DFT results

Task: estimate the r²SCAN result for iodine at the tellurium position (I_Te) in Pd5Ag2Te (I4mm) (1 in 4).
Answer: length of lattice vector a 6.702 Å, c lattice constant 5.931 Å, average of the 9 shortest interatomic distances from the doping site 2.875 Å and relative change in mean atomic volume 0.490 %

Q: What does r²SCAN+D3(BJ) give for selenium at the bromine position (Se_Br) in PtBr2I2 (C2/m) (1 in 10)?
A: The length of lattice vector a is 8.305 Å, the lattice constant b is 9.106 Å, the c lattice constant is 3.961 Å, the avg. dopant–NN distance is 2.447 Å and the relative change in mean atomic volume is -0.366 %.

Q: What does r²SCAN give for gallium at the boron position (Ga_B) in RuB2 (Pmmn) (6.25% Ga)?
A: The length of lattice vector a is 2.948 Å, the lattice constant b is 4.701 Å, the c lattice constant is 4.078 Å and the relative change in mean atomic volume is 4.913 %.

Task: estimate the r²SCAN result for Cu substituting for Ni in RhNiSi2 (P4mm) (1 in 8).
Answer: length of lattice vector a 3.189 Å, c lattice constant 4.899 Å, average of the 10 shortest interatomic distances from the doping site 2.588 Å and relative change in mean atomic volume 0.513 %

Q: What does r²SCAN give for Cd5S4Te (I-4m2)?
A: The length of lattice vector a is 4.271 Å and the c lattice constant is 29.77 Å.

Q: What does r²SCAN give for hafnium at the titanium position (Hf_Ti) in TiTa5 (P2_1/m) (1 in 4)?
A: The length of lattice vector a is 5.752 Å, the lattice constant b is 4.667 Å, the c lattice constant is 8.563 Å, the average of the 8 shortest interatomic distances from the doping site is 2.928 Å and the relative change in mean atomic volume is 1.052 %.

Task: estimate the r²SCAN result for Ba5Sr4Mg (P4/mmm).
Answer: length of lattice vector a 4.454 Å, c lattice constant 29.26 Å, crystallographic density Dx 3.036 g/cm3, mean nearest-neighbor separation 4.237 Å and minimum atomic pair distance r_min 3.766 Å

Task: estimate the r²SCAN result for In5GaAs3Sb3 (Cm).
Answer: length of lattice vector a 16.43 Å, lattice constant b 4.424 Å and c lattice constant 10.55 Å

Task: estimate the r²SCAN result for chlorine at the selenium position (Cl_Se) (site 1 of 4) in Ag2CdSnSe4 (Pm) (25% Cl).
Answer: length of lattice vector a 6.688 Å, lattice constant b 4.865 Å, c lattice constant 6.843 Å, average of the 4 shortest interatomic distances from the doping site 2.804 Å and relative change in mean atomic volume -1.583 %

Task: estimate the GGA-PBEsol result for Ti2Pd3 (C2/m).
Answer: length of lattice vector a 4.683 Å, lattice constant b 14.11 Å and c lattice constant 4.563 Å

Task: estimate the r²SCAN+rVV10 result for Sn2Sb2Se5 (P-3m1).
Answer: length of lattice vector a 4.111 Å and c lattice constant 16.61 Å

When YbBi2O4I (P4/mmm) is measured, a = 3.866, c = 9.505 Å (tetragonal P4/mmm, 30 K, time-of-flight neutron powder diffraction).
Task: estimate the r²SCAN result for YbBi2O4I (P4/mmm).
Answer: length of lattice vector a 3.900 Å, c lattice constant 9.716 Å, crystallographic density Dx 8.787 g/cm3, mean nearest-neighbor separation 2.404 Å and avg. distance from Yb to its 8 NNs 2.383 Å

Task: estimate the GGA-PBEsol result for Fe3B4 (Immm).
Answer: length of lattice vector a 2.822 Å, lattice constant b 2.956 Å, c lattice constant 12.59 Å, crystallographic density Dx 6.666 g/cm3, mean nearest-neighbor separation 1.896 Å and minimum atomic pair distance r_min 1.707 Å

As measured, PtTe (R-3m) has a = 3.963, c = 19.98 Å (diffraction).
Task: estimate the r²SCAN+D3(BJ) result for PtTe (R-3m).
Answer: length of lattice vector a 3.962 Å and c lattice constant 20.12 Å

Q: What does rVV10 give for I (P2/c)?
A: The length of lattice vector a is 4.442 Å, the lattice constant b is 4.714 Å and the c lattice constant is 8.908 Å.

Q: What does r²SCAN give for arsenic at the sulfur position (As_S) in ordered Hg0.25Zn0.75S (P-43m) (1 in 16)?
A: The length of lattice vector a is 5.535 Å, the average of the 4 shortest interatomic distances from the doping site is 2.423 Å and the relative change in mean atomic volume is 0.786 %.

Task: estimate the r²SCAN result for iron at the cobalt position (Fe_Co) in Sr3CoPtO6 (R-3c) (1 in 4).
Answer: length of lattice vector a 9.588 Å, c lattice constant 11.25 Å and relative change in mean atomic volume 0.219 %

Task: estimate the r²SCAN result for ScZr2Zn3 (P4/mmm).
Answer: length of lattice vector a 3.309 Å, c lattice constant 10.06 Å, crystallographic density Dx 6.386 g/cm3, mean nearest-neighbor separation 2.869 Å and minimum atomic pair distance r_min 2.857 Å

Q: What does r²SCAN give for cobalt at the indium position (Co_In) in CuAu-type CuInS2 (1 in 8)?
A: The length of lattice vector a is 3.897 Å, the c lattice constant is 5.461 Å, the average of the 4 shortest interatomic distances from the doping site is 2.290 Å and the relative change in mean atomic volume is -2.252 %.

Q: What does r²SCAN give for silicon at the aluminum position (Si_Al) in AgAl4 (C2/m) (1 in 24)?
A: The length of lattice vector a is 8.953 Å, the lattice constant b is 4.043 Å, the c lattice constant is 6.346 Å, the average of the 12 shortest interatomic distances from the doping site is 2.846 Å and the relative change in mean atomic volume is -0.350 %.

Task: estimate the r²SCAN+rVV10 result for nitrogen at the sulfur position (N_S) in TlCuS (P4/nmm) (1 in 8).
Answer: length of lattice vector a 3.786 Å, c lattice constant 8.569 Å, average of the 4 shortest interatomic distances from the doping site 1.931 Å and relative change in mean atomic volume -0.007 %

Task: estimate the r²SCAN result for La substituting for Lu in LuPo (Fm-3m) (1 in 16).
Answer: length of lattice vector a 6.244 Å, average of the 6 shortest interatomic distances from the doping site 3.242 Å and relative change in mean atomic volume 1.570 %

Task: estimate the r²SCAN result for AuCuIn (I4mm).
Answer: length of lattice vector a 3.464 Å, c lattice constant 8.539 Å, crystallographic density Dx 12.17 g/cm3, mean nearest-neighbor separation 2.773 Å and minimum atomic pair distance r_min 2.766 Å

Task: estimate the r²SCAN result for MgScPd4Ga2 (P4/mmm).
Answer: length of lattice vector a 4.472 Å and c lattice constant 6.169 Å

Task: estimate the r²SCAN result for GaBP2 (P-4m2).
Answer: length of lattice vector a 3.487 Å and c lattice constant 5.143 Å

Task: estimate the HSE result for tin at the arsenic position (Sn_As) in thortveitite-type Ca2As2O7 (C2/m) (1 in 6).
Answer: length of lattice vector a 6.956 Å, lattice constant b 9.558 Å, c lattice constant 5.023 Å, average of the 4 shortest interatomic distances from the doping site 1.956 Å and relative change in mean atomic volume 2.679 %

Q: What does GGA-PBEsol give for cadmium at the manganese position (Cd_Mn) (next to 4 Nb and 4 Ti) in Ti3NbMn4 (Pmmm) (25% Cd)?
A: The length of lattice vector a is 3.061 Å, the lattice constant b is 4.520 Å, the c lattice constant is 8.254 Å, the average of the 8 shortest interatomic distances from the doping site is 2.745 Å and the relative change in mean atomic volume is 9.848 %.

Task: estimate the r²SCAN result for O substituting for Cl in Tl2ReCl6 (Fm-3m) (1 in 24) (remark: not the ground state).
Answer: length of lattice vector a 9.870 Å, avg. dopant–NN distance 1.668 Å and relative change in mean atomic volume -0.839 %

Q: What does r²SCAN give for rhenium at the gallium position (Re_Ga) in TlSe-type In0.5Ga0.5Te (I4/mcm) (1 in 8)?
A: The length of lattice vector a is 8.487 Å, the c lattice constant is 6.869 Å, the average of the 4 shortest interatomic distances from the doping site is 2.565 Å and the relative change in mean atomic volume is -0.112 %.

Task: estimate the r²SCAN result for Ca substituting for Ag in Ag2ZnSnS4 (I-42m) (1 in 8).
Answer: length of lattice vector a 5.533 Å, c lattice constant 12.29 Å, average of the 4 shortest interatomic distances from the doping site 2.688 Å and relative change in mean atomic volume 2.533 %

Task: estimate the r²SCAN result for TiCo2P2 (P-3m1).
Answer: length of lattice vector a 3.593 Å, c lattice constant 5.732 Å, crystallographic density Dx 5.900 g/cm3, mean nearest-neighbor separation 2.231 Å and minimum atomic pair distance r_min 2.151 Å

Task: estimate the r²SCAN result for La2Au3Ag (Fmmm).
Answer: length of lattice vector a 7.450 Å, lattice constant b 9.547 Å and c lattice constant 16.43 Å